DFT results

Formula  Symmetry  System  expt.  Method  Remark  Result
Rh-Co compound RhCo  R-3m  -  -  MACE-MPA-0 (machine-learned potential)  -  V/N 13.0 Å^3/atom
cubic HfO2  -  at p = 6 GPa  HfO2 (Fm-3m) at ambient pressure: static permittivity = 22 (single crystal, 298 K, stabilized with 15% yttria)  DFT (PBE)  doubtful  static dielectric constant κ 35.3
chromium cobalt boride Cr4Co2B  Fd-3m  -  -  DFT (PBE)  -  max. atomic spin moment m_s 0.490 μB
Ga5AlP3As3  Pmm2  -  -  PET-OMat-S (machine-learned potential)  without LO-TO splitting  highest-frequency Γ mode without LO–TO splitting 386 cm^-1
scandium nitride ScN  P6_3/mmc  initially NiAs-type  ScN (Fm-3m): bulk modulus = 221 GPa (powder, synchrotron XRD in a diamond anvil cell to 53.9 GPa)  PET-OMAD-S (machine-learned potential)  -  B_0 192 GPa
Cd2HfSnO6  P4/m  -  -  MACE-MPA-0 (machine-learned potential)  -  E_f -2.03 eV atom⁻¹
Tl2ClI  Amm2  -  -  DFT (PBEsol)  -  m_e* 0.32 m_0
Pb2ZrNbO6  P4/mmm  started as P4/mmm  -  r2SCAN meta-GGA  -  density of states within about 0.2 eV of the Fermi energy 0.366 states/eV per atom
LaNiGa2  Cmmm  +2.25% biaxial strain in the (001) plane  -  MACE-MPA-0 (machine-learned potential)  -  elastic strain energy 9.786 meV per atom; mean in-plane stress σ_∥ (positive = tensile) 3.306 GPa
Hf3S4Se2  P-3m1  under biaxial strain of +1% in the (0001) plane  -  PBE+D3(BJ)  -  V/N 22.8 Å^3/atom
lithium barium magnesium silicide Li4BaMgSi2  Pmm2  under biaxial strain of -1.2% in the (100) plane  -  DFT (PBEsol)  -  length of lattice vector a 4.502 Å; unit cell dimension b 6.180 Å; unit cell dimension c 5.771 Å; calculated density 2.539 g/cm³; avg. NN distance r_NN 2.691 Å; smallest first-neighbour distance of magnesium 2.881 Å
MnFe4B2Ge  I4/mcm  -  -  DFT (PBE)  -  length of lattice vector a 5.563 Å; unit cell dimension c 10.56 Å